Computed values

1. tetragonal InNiRh2B (P4/mmm): LAK (remark: doubtful: the average over energy may be far from the value at the Fermi level itself, and can even change the other way) density of states within about 0.4 eV of the Fermi level 0.341 states/eV per atom
2. Zr6Ru5Pd (Immm): r²SCAN volume 18 Å³/atom
3. monoclinic SnGe3Si (Cm), N incorporated on the Ge sublattice (site 1 of 6), 1/18 substitution: LDA (remark: doubtful: it includes the strain energy of another functional's geometry) substitution energy 0.8 eV
4. AlB2-type CrB2: HSE06 density of states within about 0.4 eV of the Fermi level 0.173 states/eV per atom, spin polarisation near the Fermi level 16.20 %, largest spin moment on one atom 2.434 μB; vs measured: ordered moment 0.5 μB (hexagonal C32 (AlB2-type), single crystal, for Cr, neutron scattering)